DFT results

formula  space group  case  theory  depth of the valence band maximum below the vacuum level in semilocal DFT [eV]  electron affinity (semilocal DFT) [eV]  measured
wurtzite AlSb  P63mc  (10-10) surface  r²SCAN+rVV10  4.97  3.59  AlSb (phase not stated): ionisation energy = 5.22 eV (photothreshold); AlSb (zincblende, F-43m): electron affinity = 3.53 eV (single crystal)
NbO2Cl  No. 11  (001) slab  r²SCAN+rVV10  8.43  5.43  -
InSbO4  No. 109  (100) slab  r²SCAN+rVV10  7.90  6.72  -
LiYF4  I41/a  (112) surface, against: GaAs  r²SCAN+rVV10  9.48  0.59  -
defect chalcopyrite ZnAl2Se4  -  (100) slab  r²SCAN+rVV10  7.09  4.19  -
MgInCl3  No. 148  (0001) slab  r²SCAN+rVV10  5.54  2.53  -
LiMgI3  No. 162  (0001) slab  r²SCAN+rVV10  5.51  1.65  -
Na2PbF6  No. 148  (0001) slab  r²SCAN+rVV10  9.96  5.97  -
Tl(AsF6)F2  No. 1  (001) slab  r²SCAN+rVV10  11.16  8.50  -
TlCuBeSe2  Cmme  (010) surface  r²SCAN+rVV10  3.59  2.57  -
CuThNSe  No. 166  (0001) slab  r²SCAN+rVV10  4.99  3.95  -
In2Ge2O7  Fd-3m  (210) surface  r²SCAN+rVV10  7.27  5.17  -
Cd2GeO4  No. 70  (111) slab  DFT (r2SCAN)  5.85  4.20  -
ordered BSe0.5S0.5  No. 10  (001) slab  r²SCAN+rVV10  5.13  3.15  -
TaS2Cl2  No. 2  (001) slab  r²SCAN+rVV10  5.49  3.86  -
beta-ZrNBr  -  (0001) slab  r²SCAN+rVV10  6.27  4.58  -
Hg4In3Ga5S16  I-4  (110) surface  DFT (r2SCAN)  7.08  5.25  -
Ba4Bi2O  I4/mmm  (001) surface, atoms: as cut  r²SCAN+rVV10  2.83  1.98  -
Nb2O3Br4  No. 5  (100) slab  r²SCAN+rVV10  7.34  5.23  -
KPbOF  No. 129  (001) slab  r²SCAN+rVV10  4.89  1.61  -
NbReO6  No. 5  (100) slab  r²SCAN+rVV10  8.40  6.58  -
CsLuO2  No. 11  (001) slab  r²SCAN+rVV10  1.54  -0.81  -
Pb2Cd(BO3)2  No. 147  (0001) slab, against: CdTe  r²SCAN+rVV10  5.04  1.56  -
rutile GeO2  P42/mnm  (100) surface, atoms: as cut  r²SCAN+rVV10  8.29  5.72  -
GeS  No. 14  (010) slab  r²SCAN+rVV10  5.30  3.99  GeS (Pnma): electron affinity = 4.11 eV (photoemission ionisation energy minus band gap); GeS (orthorhombic layered, Pnma): ionisation energy = 5.74 eV (XPS)
defect stannite HgGa2S4  -  (100) slab  r²SCAN+rVV10  6.57  4.65  -
Cd2SnS4  I-4  (001) surface  r²SCAN+rVV10  6.12  4.28  -
PbTi2O6  No. 136  (110) slab  r²SCAN+rVV10  7.48  6.06  -
Mo2O5Cl2  C2/m  (001) surface  r²SCAN+rVV10  8.31  6.06  -
YOAt  No. 166  (0001) slab  r²SCAN+rVV10  4.89  3.26  -
PbBiVO5  C2/m  (110) surface  r²SCAN+rVV10  5.67  3.03  -
Li2PdCl6  No. 5  (100) slab, atoms: as cut  r²SCAN+rVV10  7.92  6.44  -